[vdW-DF3-opt2] YCu2 in Imma: bulk modulus B0 = 90 GPa
[revPBE+D3] chalcopyrite CdSnAs2 in I-42d: bulk modulus B0 = 55 GPa
[GGA-PBE] 1:2 ordered perovskite barium magnesium tantalate: lattice parameter a = 5.825 Å, unit cell dimension c = 7.157 Å [experiment: a = 5.774, c = 7.094 Å (1:2 ordered hexagonal perovskite)]
[BEEF-vdW] orthorhombic Cs2HgSe2 in Pbam, #55: formation energy from the elements = -0.90 eV/atom
[OFR2] gallium phosphide (GaP): formation energy from the elements = -0.46 eV/atom [experiment: formation enthalpy = -103.8 kJ/mol (from red phosphorus)]
[SCAN] cubic CeRh3 in Pm-3m, #221: lattice parameter a = 4.016 Å [experiment: a = 4.023 Å (diffraction)]
[rVV10] hexagonal ZrIrSn in P-62c, #190: cell volume per atom = 19.9 Å3/atom [experiment: ZrIrSn (P-62m): volume = 18.88 Å³/atom (diffraction)]
[DFT-LDA] dolerophanite (copper oxysulfate): spin moment at the Cu site = 0.40 Bohr magnetons [experiment: ordered moment = 0.86 μB (monoclinic dolerophanite, for Cu, 1.5 K, neutron powder diffraction)]
[r²SCAN] orthorhombic rubidium tetrachlorocuprate (Rb2CuCl4) in Cmce, #64: single-crystal elastic constant C66 = 5.1 GPa
[GGA-PBE] rock-salt niobium monocarbide: cell volume per atom = 11.3 Å3/atom [experiment: volume = 11.16 Å³/atom (diffraction)]
[RPBE] rhombohedral praseodymium aluminate: bulk modulus B0 = 171 GPa
[r2SCANh] 9R-BaRuO3 in R-3m (remark: in its own antiferromagnetic order): magnetization M = 0.00 μB per atom [experiment: BaRuO3 (3C cubic perovskite, Pm-3m): saturation moment per atom = 0.16 μB]